When BiGaO3 (Pcca) (-0.75% biaxial strain in the (010) plane) is calculated with HSE06 hybrid DFT, the calculated direct gap Eg,dir is 3.200 eV.

When ordered In₀.₅Ga₀.₅S (R3m) (in the InGaSe₂ lattice) is calculated with RS-DDH+SOC, the calculated direct gap Eg,dir is 1.700 eV.

We ran HSE06 hybrid DFT on Cu₂CdHfSe₂Te₂ (Fmm2) (under biaxial strain of +0.5% in the (001) plane) and found that its calculated direct gap Eg,dir is 1.703 eV.

When the magnesium zinc phosphide Mg₂ZnP₂ (P3m1) (in the Mg₂ZnAs₂ lattice) is calculated with HISS+SOC, the calculated direct gap Eg,dir is 2.139 eV.

When Y3GaAlN5 (R3m) (on the lattice of In3GaAlN5) is calculated with DFT (PBEsol), the calculated direct gap Eg,dir is 2.012 eV.

When M-YTaO4 (C2/c) is calculated with evGW0@r²SCAN, the calculated direct gap Eg,dir is 6.478 eV. As measured, it has a band gap of 5.0 eV (transmittance).

When matlockite PbFCl is calculated with HSE06 hybrid DFT, the calculated direct gap Eg,dir is 4.571 eV. As measured, it has a band gap of 5.2 eV (single crystal, reflection spectroscopy).

When K2TeCl4I2 (I4/m) is calculated with HSE06 hybrid DFT, the calculated direct gap Eg,dir is 2.862 eV and the direction-averaged hole mass mh (harmonic mean) is 1.495 m₀.

We ran DFT (PBEsol) on Sc4Al3GaO12 (P-1) and found that its calculated direct gap Eg,dir is 4.837 eV.

When Zn₆S₃Se₂Te (P3m1) (under biaxial strain of +0.75% in the (0001) plane) is calculated with r2SCAN meta-GGA, the calculated direct gap Eg,dir is 0.842 eV.

We ran HSE06 hybrid DFT on ordered NaCl₀.₅Br₀.₅ (P4/mmm) and found that its calculated direct gap Eg,dir is 5.822 eV.

We ran DSH on the indium aluminum phosphide InAl₂P₃ (I-4m2) ([001] axis strained uniaxially by +2%) and found that its calculated direct gap Eg,dir is 2.709 eV.

We ran rVV10 on β-gallium monosulfide (shear strain of +2.25% between the [1-100] and [11-20] directions) and found that its calculated direct gap Eg,dir is 1.069 eV. Experiment gives unstrained GaS (P63/mmc) a smallest direct gap of 2.92 eV (modulated reflectance at room temperature).

We ran r²SCAN+D4 on I8BrCl3 (P1) (-2.25% biaxial strain in the (100) plane) and found that its calculated direct gap Eg,dir is 1.661 eV.

We ran HSE06 hybrid DFT on the magnesium zinc oxide Mg₂ZnO₃ (P4/nmm) and found that its calculated direct gap Eg,dir is 4.931 eV.

When MgNbVO₂F₈ (Cm) is calculated with BEEF-vdW, the calculated direct gap Eg,dir is 2.583 eV.

We ran r2SCAN meta-GGA on InSbF6 (C2/m) (+0.75% shear strain between [100] and [010]) (remark: doubtful: the cell may not be fully relaxed) and found that its calculated direct gap Eg,dir is 3.976 eV.

When beta′-molybdic anhydride ((001) biaxial strain, ε∥ = +2%, ε⊥ = 0) is calculated with DD-r²SCANH, the calculated direct gap Eg,dir is 2.773 eV. As measured, MoO3 (orthorhombic alpha-MoO3, Pnma) has a smallest direct gap of 3.2 eV (nanostructure, diffuse reflectance spectroscopy).

When Cd2ZnS3 (P3m1) is calculated with HISS+SOC, the calculated direct gap Eg,dir is 2.739 eV.

We ran GW (G0W0@HSE06) on magnesium monosulfide (P6₃mc) and found that its calculated direct gap Eg,dir is 5.567 eV.

We ran EV93 on aluminum orthotantalate (F-43m) and found that its calculated direct gap Eg,dir is 4.745 eV.

When Al4N3P (Pm) (+1.5% biaxial strain in the (001) plane) is calculated with HISS, the calculated direct gap Eg,dir is 2.144 eV, the strain energy is 5.552 meV atom⁻¹ and the average in-plane stress (tensile positive) is 4.771 GPa.

We ran DFT-LDA on the titanium tin sulfide TiSnS₄ (P3m1) (under biaxial strain of -3% in the (0001) plane) (remark: doubtful: the gap is so narrow that the bands may be crossed or inverted) and found that its calculated direct gap Eg,dir is 0.378 eV.

When CuCd2GaS4 (I-4) is calculated with HISS, the calculated direct gap Eg,dir is 2.457 eV and the direction-averaged hole mass mh (harmonic mean) is 0.495 m₀.